| Formula | Space group | Method | Result | expt. |
|---|---|---|---|---|
| rhombohedral Ti₃Na₂Cl₈ | R3̄m | r2SCAN+U | mean atomic volume 24.5 Å3/atom | volume 24.20 Å³/atom (diffraction) |
| triclinic Co₅Ba₈Ge₇O₂₈ | P1 | r2SCAN+U | formation energy per atom -2.31 eV atom⁻¹ | - |
| monoclinic SrLi₂Br₄ | C2/m | HSE06 hybrid DFT | calculated minimum direct energy gap 5.80 eV | - |
| monoclinic Cu₄BiNaKO₈ | Pc | r2SCAN meta-GGA | mean atomic volume 13.5 Å3/atom | - |
| Ca2Bi2Mg2O9 | P-3c1 | HSE06 hybrid DFT | calculated band-gap energy 3.31 eV | - |
| Ra4TiO6 | Amm2 | r2SCAN meta-GGA | compression modulus 73 GPa | - |
| tetragonal MgCs₂SiTe₄ | I4̄2m | HSE06 hybrid DFT | calculated minimum direct energy gap 2.44 eV; calculated fundamental gap including spin–orbit effects 1.95 eV | - |
| tetragonal Zr₂HfSi | P4₂/n | r2SCAN meta-GGA | mean atomic volume 20.4 Å3/atom | - |
| rhombohedral TiScCN | R3m | r2SCAN meta-GGA | formation energy per atom -1.44 eV atom⁻¹ | - |
| ullmannite-type IrBiSe | - | r2SCAN meta-GGA | formation energy per atom -0.32 eV atom⁻¹ | - |
| trigonal AlRh₂Si₂ | P3̄m1 | r2SCAN meta-GGA | rigidity modulus 66.7 GPa; modulus of elasticity 178 GPa | - |
| orthorhombic AuBa₂O₃ | Cmcm | r2SCAN+rVV10 | mean atomic volume 18.2 Å3/atom | - |